| compound | space group | case | expt. | theory | remark | result |
|---|---|---|---|---|---|---|
| monoclinic LaIr4Zn8 | C2/m, No. 12 | Hg(Zn) center (next to 4 Ir and 6 Zn), on 1 of 16 sublattice sites | - | r²SCAN | - | lattice constant a 10.27 Å; lattice constant b 8.747 Å; lattice constant c 5.600 Å; mean distance from the doped site to its 10 nearest neighbours 2.828 Å; change in volume per atom 2.001 % |
| tetragonal Rb2PdAgF6 | I4/mmm, No. 139 | Ag(i)^{0} center, 30-atom simulation cell | - | WC | - | density of states within about 0.4 eV of the Fermi level 0.197 states/eV per atom |
| rhombohedral InGaAl3P5 | R3m, No. 160 | (11-20) facet, thickness t = 3.9 Å | - | LDA | - | ionization energy 5.86 eV |
| triclinic MnC2N2S2 | P-1, No. 2 | - | MnC2N2S2 (C2/m): ordered moment = 4.02 μB (for Mn, at 1.5 K, by neutron diffraction, on a powder) | HLE17 | - | largest spin moment on one atom 4.546 μB |
| hexagonal Nb5Si3 | - | Fe(Si) center, on 1 of 12 sublattice sites | - | r2SCAN+rVV10 | - | substitution energy 2.38 eV |
| tetragonal Ti2Co2Cu | P4/mbm, No. 127 | (100) facet, thickness t = 6.7 Å | - | LDA | - | density of states within about 0.2 eV of the Fermi level 1.056 states/eV per atom |
| monoclinic Si3GeC4 | Cm, No. 8 | - | - | HSE06 | - | mean distance from Si to its 4 nearest neighbours 1.892 Å; mean distance from Ge to its 4 nearest neighbours 1.950 Å |
| cubic LiBa4B3N6 | Im-3m, No. 229 | - | - | PBEsol | - | hole mass (harmonic mean over directions) 0.824 m_e |
| tetragonal WRuNi2 | I-4m2, No. 119 | (100) facet, thickness t = 5.5 Å | - | HSE06 | - | calculated band gap 0.00 eV |
| tetragonal Fe5Si | P4/mmm, No. 123 | (110) facet, thickness t = 7.9 Å | - | PBEsol | - | work function 4.96 eV |
| tetragonal Li2HgSiSe4 | I-42m, No. 121 | (100) facet, thickness t = 11.4 Å | - | PBEsol | - | ionization energy 5.01 eV |
| Sc2InAl2N5 | Imm2 | - | - | r2SCAN+D3(BJ)-ATM | - | mean electron mass 0.46 m_e |
| tetragonal Cr4NiGaS8 | I-4m2, No. 119 | As(S) center (next to 3 Cr and 1 Ni), on 1 of 16 sublattice sites | - | PET-OMat-S (machine-learned potential) | - | substitution energy 1.53 eV |
| φ-AgIn2 | - | - | - | PBEsol | - | density 8.582 g/cm³; mean distance to the nearest neighbour 2.902 Å; mean distance from Ag to its 10 nearest neighbours 2.912 Å |
| orthorhombic AgCuAu2Sn2 | Immm, No. 71 | (001) facet, thickness t = 13.5 Å | - | r²SCAN | - | mean distance to the nearest neighbour 2.787 Å; distance between the film's outermost nuclei 11.35 Å; shortest distance between two atoms 2.720 Å |
| ZnTe | - | - | band gap = 2.26 eV (cubic, 300 K) | r2SCAN+rVV10 | - | calculated widest gap near the Fermi level 1.839 eV; calculated gap between filled and empty levels 1.839 eV |
| rhombohedral MgS2 | R-3m, No. 166 | (11-20) facet, thickness t = 5.9 Å | - | r²SCAN | - | ionization energy 5.00 eV |
| CsRbK4O2Cl2 | P4/m | - | - | optB88-vdW | - | volume 28.4 Å³/atom |
| Co2ZnSi | Cmmm | - | - | HSE06 | - | elastic Debye temperature 536.0 K |
| CuO | P4/nmm | - | CuO (C2/c): volume = 10.13 Å³/atom (diffraction) | r2SCAN+D3(BJ) | - | volume 11.4 Å³/atom |
| monoclinic Fe3Si4 | C2/m, No. 12 | (010) facet, thickness t = 5.4 Å | - | MS1 | doubtful | net moment 0.76 μB/atom |
| PdCu4Zn5 | - | film, in (110) orientation,, thickness ≈ 8 Å | - | HSE06 | - | calculated band gap 0.00 eV |
| cubic SrGeS3 | Pm-3m, No. 221 | - | - | HSE06 | - | density of states within about 0.4 eV of the Fermi level 0.361 states/eV per atom |
| orthorhombic CdTe | Pbca, No. 61 | (010) facet, thickness t = 18.4 Å | - | MACE-MPA-0 (machine-learned potential) | - | surface energy 0.09 J/m2 |